Computed values

With GGA-PBEsol, we obtain for Al₂NiRu in P4/mmm (under biaxial strain of -2% in the (001) plane) (remark: without LO-TO splitting) a top optical phonon of 379 cm-1. Calculations on ZnPbTe₂ in P-4m2 with GGA-PBEsol (remark: without LO-TO splitting) yield a top optical phonon of 158 cm-1. With MACE-MPA-0 (machine-learned potential), we obtain for Ta₃SbO₁₀ in Pmm2 (remark: without LO-TO splitting) a top optical phonon of 901 cm-1. Calculations on TiSiO₄ (titanium orthosilicate) in F-43m (starting from the I-4 structure) with GGA-PBEsol (remark: without LO-TO splitting) yield a top optical phonon of 1071 cm-1. With GGA-PBEsol, we obtain for L12 PtCo₃ (at 15 gigapascals) (remark: without LO-TO splitting) a top optical phonon of 261 cm-1. Calculations on LiGa2 in Fm-3m with RPBE (remark: without LO-TO splitting) yield a top optical phonon of 380 cm-1. With MACE-MPA-0 (machine-learned potential), we obtain for ordered RuSn₀.₅Si₀.₅ in P2₁ (remark: without LO-TO splitting) a top optical phonon of 355 cm-1. With SevenNet-l3i5+D3(BJ) (machine-learned potential), we obtain for Zn₄CdMgO₆ in Cm (remark: without LO-TO splitting) a top optical phonon of 595 cm-1. With GGA-PBEsol, we obtain for Cs₂SeBr₆ (cesium hexabromoselenate) in Fm-3m (under biaxial strain of +0.5% in the (001) plane) (remark: without LO-TO splitting) a top optical phonon of 217 cm-1. With GFN1-xTB (tight binding), we obtain for Ti₄CN₃ in C2/m (remark: without LO-TO splitting) a top optical phonon of 538 cm-1. Measurements on unstrained BN (hexagonal, AA' stacking, P63/mmc) find a highest zone-centre phonon of 1367 cm⁻¹ (infrared spectroscopy). With rev-vdW-DF2, we obtain for h-boron nitride in P6₃/mmc (under biaxial strain of +0.75% in the (0001) plane) (remark: without LO-TO splitting) a top optical phonon of 1305 cm-1. Calculations on Ta₂Pb₃O₈ in C2 with PET-OMAD-S (machine-learned potential) (remark: without LO-TO splitting) yield a top optical phonon of 819 cm-1. With MACE-MPA-0 (machine-learned potential), we obtain for ordered Cd₂Sn₀.₅Si₀.₅O₄ in F-43m (remark: without LO-TO splitting) a top optical phonon of 710 cm-1. With GGA-PBE, we obtain for ordered RuSn₀.₇₅Si₀.₂₅ in R3 (remark: without LO-TO splitting) a top optical phonon of 344 cm-1. With SevenNet-0 (machine-learned potential), we obtain for Al₂CuRu in P4/mmm (remark: without LO-TO splitting) a top optical phonon of 261 cm-1. When unstrained GaSe (γ, R3m) is measured, the highest zone-centre phonon is 307.4 cm⁻¹ (single crystal, 298 K, A1 mode, Raman scattering). With PET-OMAD-S+D3(BJ) (machine-learned potential), we obtain for γ-gallium selenide (under biaxial strain of +2.4% in the (0001) plane) (remark: without LO-TO splitting) a top optical phonon of 297 cm-1. Calculations on GaInScN₃ in I4mm with SevenNet-l3i5 (machine-learned potential) (remark: without LO-TO splitting) yield a top optical phonon of 602 cm-1. With GGA-PBEsol, we obtain for GeSi₂ in C2/m (+2.4% uniaxial strain parallel to [100]) (remark: without LO-TO splitting) a top optical phonon of 484 cm-1. Calculations on AlTa in P4/mmm with SCAN (remark: without LO-TO splitting) yield a top optical phonon of 289 cm-1. In experiments on unstrained Se (trigonal selenium, P3121), the highest zone-centre phonon is 237 cm⁻¹ (single crystal, A1, Raman). Calculations on gray selenium (Se) (strained +2.25% in shear between [1-100] and [0001]) with LDA (remark: without LO-TO splitting) yield a top optical phonon of 200 cm-1. Calculations on Cd2SSe in P-4m2 (-2% uniaxial strain along [100]) with PBEsol+D3 (remark: without LO-TO splitting) yield a top optical phonon of 272 cm-1. With SevenNet-l3i5 (machine-learned potential), we obtain for LiScCu2O4 in P4/mmm (remark: without LO-TO splitting) a top optical phonon of 673 cm-1. Calculations on CdCl2-type NiCl2 in R-3m (at 4.5 GPa) with PBE+D3(BJ) (remark: without LO-TO splitting) yield a top optical phonon of 293 cm-1. With LDA, we obtain for SbAlNP in R3m (remark: without LO-TO splitting) a top optical phonon of 605 cm-1.